Calculated properties

r2SCAN predicts that TlCdF<sub>3</sub> fluoroperovskite in Pm-3m has a formation energy of -2.25 eV/atom.

PBEsol gives interstitial H in Sr2Pd6B in Fm-3m a binding energy of one added H atom of 0.21 eV, a volume that one added H atom takes up of 2.8 Å³ and a change of the cell's net moment with one H atom added of 0.00 μB.

r2SCAN gives monoclinic La<sub>2</sub>OsSiAs in C2/m a volume of 23.5 Å³/atom.

Experimentally, GeSe (Pnma) has a volume of 22.91 Å³/atom (diffraction). rev-vdW-DF2 gives GeSe in Imm2 a volume of 23.0 Å³/atom.